Calculated properties

half-Heusler MgCuSb (F-43m)
functional: rSCAN
density of states within about 0.2 eV of the Fermi level: 0.110 states/eV per atom

SrLaAgSe3 (Cmcm)
functional: DFT-LDA
mean electron mass: 1.16 electron masses

RuRh$_2$Pt (#119)
functional: r2SCAN meta-GGA
resistivity at 300 K: 9 μΩ cm

orthorhombic barium silicide (#62), under biaxial strain of +1.6% in the (010) plane, other dimensions fixed
functional: HSE06 hybrid DFT
calculated smallest direct gap: 1.563 eV
experiment: BaSi2 (Pnma): smallest direct gap 1.39 eV (film, 500 nm, 295 K, direct absorption edge from photocurrent spectrum)

HfScRh$_2$Cu$_2$Si$_4$ (#21)
functional: AM05
calculated band gap: 0.0 eV

LuTi2Ga4 (I4/mmm), +3.6% uniaxial strain along [001]
functional: HSE06 hybrid DFT
density of states within about 0.2 eV of the Fermi level: 0.531 states/eV per atom

As$_2$O$_2$Se (#139)
functional: GGA-PBEsol
volume: 14 Å³ per atom

AuAgCu$_2$ (#123)
functional: HSE06 hybrid DFT
calculated band gap: 0.0 eV

white elemental phosphorus (#2), pressurized to 0.5 GPa
functional: HSE06+D3(BJ)
volume: 22 Å³ per atom
experiment: P (P-1) at ambient pressure: volume 26.47 Å³/atom (158 K, diffraction)

Zr4ZnInN2 (P-6m2)
functional: SevenNet-0 (machine-learned potential)
elastic constant C44: 47.62 GPa
Poisson's ratio (Hill average): 0.352
longitudinal speed of sound in a polycrystal: 5.155 km/s
transverse speed of sound in a polycrystal: 2.461 km/s
elastic Debye temperature: 320.0 K

tetragonal scheelite bismuth vanadium tetraoxide (#88), +2% strain along the [001] axis, no transverse cell relaxation
functional: r2SCAN meta-GGA
mean distance to the nearest neighbour: 1.844 Å
shortest distance from Bi to its first shell of neighbours: 2.433 Å
longest distance from Bi to its first shell of neighbours: 2.516 Å

Ni$_6$Te$_3$Se (#146), in the Pd$_6$Te$_3$Se lattice
functional: MACE-MPA-0 (machine-learned potential)
remark: without LO-TO splitting
top optical phonon: 183 cm⁻¹

BiGaSO6 (P312)
functional: r²SCAN+D3(BJ)
static permittivity: 35

TiNb$_3$Mo$_2$C$_3$ (#156)
functional: r2SCAN meta-GGA
energy of formation: -0.5 eV per atom

Sc$_3$Te$_2$Se (#164), under uniaxial strain of -4.5% in the [0001] direction
functional: vdW-DF3-opt2
volume: 23 Å³ per atom

NaZnAs (#187)
functional: r2SCAN meta-GGA
energy of formation: -0.5 eV per atom

AgInTeSe (P1)
functional: GGA-PBEsol
density of states within about 0.4 eV of the Fermi level: 0.393 states/eV per atom
shear modulus (Hill average): 24.15 GPa
Young's modulus (Hill average): 64.47 GPa
highest zone-centre vibration of the computed cell: 151.8 cm⁻¹
energy of mixing from AgInSe2 and AgInTe2 in the R-3m structure: 9.943 meV/atom
Poisson's ratio (Hill average): 0.335

Ba2Mg2Te3Se (Pm)
functional: r2SCAN meta-GGA
hole mass (harmonic mean over directions): 0.351 m_e
highest zone-centre vibration of the computed cell: 231.7 cm⁻¹
energy of mixing from BaMgTe2 and BaMgSe2 in the R3m structure: 9.159 meV/atom

Ti$_5$NbC$_3$ (#157)
functional: GGA-PBEsol
remark: without LO-TO splitting
top optical phonon: 663 cm⁻¹

Nb$_3$Ti$_4$Mo (#123)
functional: r²SCAN+SOC
volume: 17 Å³ per atom

In$_2$ZnSnN$_4$ (#6)
functional: GGA-PBEsol
lowest optical phonon at the zone centre (negative if imaginary): 80.47 cm⁻¹

AgTaW$_2$Mo$_4$ (#123)
functional: PET-MAD-S 1.6 (machine-learned potential)
volume: 16 Å³ per atom

ZrIrBi (#216)
functional: r2SCAN meta-GGA
bulk modulus: 146 GPa

TiPtNiZn (#119), under uniaxial strain of -0.75% in the [100] direction
functional: r2SCAN meta-GGA
remark: without LO-TO splitting
top optical phonon: 280 cm⁻¹